Simulation summary

crystal  symmetry  method  remark  result  experiment
MoB-type tungsten monoboride  -  MS2  -  bulk modulus 368 GPa  bulk modulus 381 GPa (powder, radial X-ray diffraction in a diamond anvil cell to 36 GPa)
Sc5Pb3  P63/mcm  DFT-r2SCAN  -  formation energy -0.59 eV/atom  formation enthalpy -490 kJ/mol (give or take 0.03, by direct synthesis calorimetry)
inverse spinel nickel ferrite  Imma, #74  HSEsol  -  net magnetic moment 0.29 μB/atom  NiFe2O4 (inverse spinel, Fd-3m): saturation moment per atom 0.329 μB (extrapolated to 0 K)
AsK₃Nb₂Se₁₁  Cc, #9  DFT-HSE06  -  computed band gap 2.02 eV  -
LaV2Al20  Fd-3m  DFT-PBEsol  -  longitudinal speed of sound 7.24 km/s; transverse speed of sound 4.31 km/s; Debye temperature 557 K  Debye temperature 430 K (CeCr2Al20-type cubic, powder, calorimetric, heat capacity)
tetragonal thallium indium diselenide  I4/mcm, #140  PBE+D3  -  formation energy -0.52 eV/atom  -
Mn5Si3-type pentatitanium trisilicide  -  DFT-HSE06  -  isotropic shear modulus 111 GPa; isotropic Young's modulus 269 GPa; isotropic Poisson's ratio 0.215; elastic constant C11 320 GPa; elastic constant C12 122 GPa; elastic constant C13 56.0 GPa  shear modulus 96 GPa (single crystal, Hill average of elastic constants measured by resonance), Young's modulus 234 GPa (single crystal, Hill average of elastic constants measured by resonance), Poisson's ratio 0.22 (hexagonal D88 (Mn5Si3 type), single crystal, derived from measured single-crystal elastic constants), C11 285 GPa (hexagonal Ti5Si3, 298 K), C12 106 GPa (single crystal, rectangular parallelepiped resonance), C13 53 GPa
Ba₃Er₂P₄S₁₆  Pbcn, #60  SCAN  -  formation energy -1.38 eV/atom  -
lithium lutetium fluoride  I4₁/a, #88  HSEsol  -  isotropic shear modulus 37.0 GPa; isotropic Young's modulus 98.2 GPa; isotropic Poisson's ratio 0.325; elastic constant C11 139 GPa; elastic constant C12 59.1 GPa; elastic constant C13 68.5 GPa  -
portlandite calcium hydroxide  -  DFT-HSE06  -  computed least direct gap 5.89 eV  -
AgGdGe  P6̄2m, #189  r2SCANh  in its own antiferromagnetic order  net magnetic moment 0.00 μB/atom  -
CuGa₃K₂Se₆  C2/c, #15  HSE06+D3  -  lattice constant a 10.883 Å; lattice constant b 10.903 Å; lattice constant c 20.452 Å; cell angle β 97.68 degrees  -